SevenNet-l3i5 (machine-learned potential) predicts that TiNiSi2 (P4/mmm) (+0.75% biaxial strain in the (010) plane) has an energy relative to the unstrained structure of 0.834 meV atom⁻¹ and a mean in-plane stress σ∥ (positive = tensile) of 1.359 GPa. r2SCAN predicts that VWHf2O8 (No. 65) has a unit-cell parameter a of 6.710 Å, a b-axis length of 6.764 Å, a length of lattice vector c of 6.280 Å, a mass per unit volume of 8.387 g/cm³ and a mean nearest-neighbour (NN) spacing of 1.975 Å. GFN1-xTB (tight binding) gives MoSSe (No. 164) (P-3m1 site ordering, fraction of unlike pairs = 10%) (remark: doubtful: it relaxed to a cell whose proportions differ from the given one's by over 8%) an energy relative to the P-6m2 ordering with 30% unlike pairs of 24.99 meV atom⁻¹. MACE-MPA-0+D3(BJ) (machine-learned potential) predicts that BaCaTi2O6 (P4/mmm) (P4/mmm order with 33% unlike pairs) has a mean atomic volume of 12 Å3/atom. PBEsol gives Hf2Ti2VN5 (I4/mmm) (at 16 GPa) a DOS near EF (about ±0.2 eV) of 0.448 states/eV per atom. SCAN gives B4N3As (No. 25) (biaxially strained by +1% in the (100) plane) a mean atomic volume of 8 Å3/atom. PET-MAD-S 1.6 (machine-learned potential) gives TaHfSi2 (No. 47) a K0 of 139 GPa. SevenNet-0 (machine-learned potential) predicts that Au2O3I (No. 166) has a mean atomic volume of 18 Å3/atom. PBE gives hexagonal WC a mean atomic volume of 11 Å3/atom. Experiment gives it a volume of 10.32 Å³/atom (diffraction). HSE06@PBE predicts that GaAl4P4Sb (No. 8) has a theoretical electronic band gap of 1.3 eV. PBE0 predicts that Li4AuCuSb2 (R3m) (+2% biaxial strain in the (0001) plane) has a theoretical electronic band gap of 1.0 eV. r2SCAN+rVV10 predicts that BiAu2SbS4 (No. 9) has a theoretical electronic band gap of 1.5 eV. r2SCAN gives chalcopyrite GaCuSe2 (1 GPa) (remark: without LO-TO splitting) a highest-frequency Γ mode without LO–TO splitting of 250 1/cm. In experiments on GaCuSe2 (chalcopyrite, I-42d) at ambient pressure, the highest zone-centre phonon is 273 cm⁻¹ (single crystal, E mode, Raman). vdW-DF-cx gives Sn5O6 (No. 14) a hole eff. mass (directional harmonic avg.) of 0.792 m0. SevenNet-l3i5 (machine-learned potential) gives rock-salt GaN (Fm-3m) a K0 of 209 GPa. In experiments on it, the bulk modulus is 208 GPa (rock salt, high-pressure phase, bulk sample, high-pressure X-ray diffraction). PET-MAD-S 1.6 (machine-learned potential) predicts that AgNaBr2 (No. 123) has a K0 of 35 GPa. r2SCAN gives NbTaAs2O10 (No. 6) a mass per unit volume of 5.555 g/cm³, a mean nearest-neighbour (NN) spacing of 1.797 Å, a unit-cell parameter a of 3.816 Å, a b-axis length of 3.691 Å, a length of lattice vector c of 12.38 Å and a cell angle beta (conventional cell) of 90.05 °. rVV10 predicts that MgGe3Zn2O6 (No. 156) (at the lattice parameters of MgSn3Zn2O6) (remark: doubtful) has a hole eff. mass (directional harmonic avg.) of 1.808 m0. PBEsol predicts that ScV2N2Cl (P-6m2) has a DOS near EF (about ±0.2 eV) of 0.667 states/eV per atom. PBEsol predicts that NiCo2RuSi8 (No. 10) (biaxially strained by -1.2% in the (100) plane) has a DOS near EF (about ±0.4 eV) of 0.358 states/eV per atom. r2SCAN+rVV10 predicts that SiGe (No. 44) has a K0 of 87 GPa. r2SCAN gives a free-standing 2D crystal of InTe a CBM depth below vacuum of 3.7 eV. PBE predicts that CeBaNCl3 (No. 46) has a mean atomic volume of 26 Å3/atom. PET-OMat-S+D3(BJ) (machine-learned potential) gives HfFe2BaO6 (No. 146) (biaxially strained by -1.2% in the (0001) plane) an energy relative to the unstrained structure of 3.572 meV atom⁻¹ and a mean in-plane stress σ∥ (positive = tensile) of -3.853 GPa.